Simulation summary

With GGA-PBE, we obtain for AlGaSc₂N₄ (R3m) (under 6 GPa) an εs of 42.
Calculations on LaBaAgTeO₆ (F-43m) with r2SCAN+D4 yield an effective mass of electrons of 0.41 mₑ.
Calculations on Ta₂ZrHf₃N₆ (C2) with GGA-PBE yield a shortest bond length from Hf to its first coordination sphere of 2.241 angstrom and a distance from hafnium to the furthest atom in its first coordination sphere of 2.280 angstrom.
With r²SCAN, we obtain for Cs2PtC2 (P-3m1) (-0.75% biaxial strain in the (10-10) plane) an effective mass of electrons of 0.31 mₑ.
Calculations on molybdenum monocarbide (MoC) (P6₃/mmc) (lattice parameters set to MoN values) with GGA-PBEsol yield an electronic density of states near the Fermi level (within about 0.4 eV) of 0.341 states/eV per atom.
With PET-OMat-S (machine-learned potential), we obtain for TaW2ReS8 (P2/m) (remark: doubtful: it includes the strain energy of another functional's geometry) a formation energy per atom of -0.6 eV per atom.
With GGA-PBE, we obtain for NbTa₂CN₂ (Cm) an average volume per atom of 12 Å3/atom.
In experiments on unstrained SiC (51R(2), R3m), a = 3.079, c = 128.437 Å (hexagonal axes). In experiments on unstrained SiC (51R, R3m), the density is 3.218 g/cm³ (300 K). With GGA-PBE, we obtain for 51R-silicon carbide (+0.8% equibiaxial strain in (0001)) a unit-cell edge length a of 3.119 angstrom, a cell parameter along the c axis of 128.9 angstrom, a mass density of 3.126 g/cc, a mean NN distance of 1.902 angstrom, a shortest bond length from Si to its first coordination sphere of 1.899 angstrom and a distance from silicon to the furthest atom in its first coordination sphere of 1.908 angstrom.
With PET-OMat-S (machine-learned potential), we obtain for Zn₂CdMg₃Se₆ (P3m1) (remark: without LO-TO splitting) a highest phonon wavenumber at q = 0 (without LO–TO splitting) of 311 cm^-1.
Calculations on Be₄HgSSe₄ (Imm2) with PET-MAD-S 1.6 (machine-learned potential) yield a Hill-averaged shear modulus GH of 42.34 GPa, an isotropic Young's modulus in the Voigt–Reuss–Hill (VRH) scheme of 106.5 GPa, a Poisson's ratio from the Hill-averaged bulk and shear moduli of 0.257, a longitudinal sound speed in the polycrystalline material of 5.000 km/s, a transverse elastic wave velocity in the polycrystal of 2.858 km/s and a θD from the mean sound velocity of 356.0 K.
Calculations on TiAl (P-6m2) with GGA-PBE yield a C13 of 67.94 GPa, a C33 of 221.4 GPa and a C44 of 71.83 GPa.
With GGA-PBE, we obtain for In2GaS3 (Immm) an average volume per atom of 22 Å3/atom.
Calculations on sodium bismuth titanate (NaBiTi₂O₆) (P4mm) with LAK yield a reciprocal of the direction-averaged inverse hole effective mass of 0.570 mₑ.
With GGA-PBE, we obtain for Al₂CuAg₂ (Immm) (+1% equibiaxial strain in (001)) an electronic density of states near the Fermi level (within about 0.2 eV) of 0.298 states/eV per atom, a strain energy of 1.623 meV/atom and a mean in-plane normal stress in the tension-positive convention of 1.635 GPa.
Calculations on CoRh (P-6m2) with PET-OMat-S (machine-learned potential) yield a C44 of 90.15 GPa, a Poisson's ratio from the Hill-averaged bulk and shear moduli of 0.196, a longitudinal sound speed in the polycrystalline material of 5.191 km/s, a transverse elastic wave velocity in the polycrystal of 3.191 km/s and a θD from the mean sound velocity of 449.2 K.
With r²SCAN, we obtain for a 2D sheet of indium monoselenide (InSe) an effective mass of electrons of 0.19 mₑ.
Calculations on Mg4SeTe3 (P-4m2) (+1.5% biaxial strain in the (100) plane, other dimensions held) with HSE06@PBE yield a calculated band gap of 2.8 eV.
Calculations on Sn₄AuFe₆ (R-3m) with GGA-PBEsol yield a magnetic moment per atom of 1.2 Bohr magnetons per atom.
Calculations on TiZrC₂ (P2/m) with GGA-PBEsol yield an electronic density of states near the Fermi level (within about 0.2 eV) of 0.264 states/eV per atom, a mean magnitude of the group velocity on the Fermi surface of 4.559 10⁵ m/s, a Drude plasma energy ħω_p averaged over directions of 4.101 eV and an orientationally averaged ρλ figure of merit of 17.63 10⁻¹⁶ Ω m².
With r²SCAN, we obtain for MgSrS₂ (P4/mmm) an average volume per atom of 23 Å3/atom.
In experiments on AlAs (F-43m) at ambient pressure, the volume is 22.67 Å³/atom (diffraction). With GFN1-xTB (tight binding), we obtain for zinc-blende AlAs (F-43m) (at 6 GPa) an average volume per atom of 20 Å3/atom.
Calculations on TiAsCl (P3m1) (+2% equibiaxial strain in (0001)) with GW (G0W0 from PBE) yield a calculated lowest direct bandgap of 1.546 eV.
Calculations on Ti₄HfSe₁₀ (P-3m1) (under 1.5 GPa) with PBE+D3(BJ) yield a ΔV/V0 of -3.200 %.
With MACE-MPA-0 (machine-learned potential), we obtain for HfSi₃O₈ (Fmm2) a formation energy per atom of -3.1 eV per atom.
With GGA-PBEsol, we obtain for Ga₂Pd₃Ti₃B (Amm2) a formation energy per atom of -0.5 eV per atom.
With r²SCAN, we obtain for Pb₄CGe₃ (Amm2) an electronic density of states near the Fermi level (within about 0.2 eV) of 0.242 states/eV per atom.
With GGA-PBEsol, we obtain for GeSi₃O₈ (C2/m) (+1% [001] uniaxial strain) a unit-cell edge length a of 8.479 angstrom, a unit-cell edge length b of 5.484 angstrom, a cell parameter along the c axis of 4.312 angstrom, a mass density of 4.719 g/cc, a mean NN distance of 1.785 angstrom and a shortest bond length from Ge to its first coordination sphere of 1.867 angstrom.
Calculations on Ti₅Se₄ (I4/m) with GGA-PBE yield an average volume per atom of 18 Å3/atom.
With GGA-PBEsol, we obtain for Zr₅SiN₈ (R-3m) an average volume per atom of 13 Å3/atom.
Calculations on AuCuO₂ (R-3m) with r²SCAN yield a magnetic moment per atom of 0.4 Bohr magnetons per atom.
With GGA-PBE, we obtain for BP (Fm-3m) an electronic density of states near the Fermi level (within about 0.2 eV) of 0.370 states/eV per atom, a mean magnitude of the group velocity on the Fermi surface of 11.20 10⁵ m/s and a total energy per atom referenced to the zinc-blende (B3) structure of 1063 meV/atom.
Calculations on GeSc₂Se₂Te₂ (Imm2) with CHGNet 0.3.0 (machine-learned potential) yield an average volume per atom of 27 Å3/atom.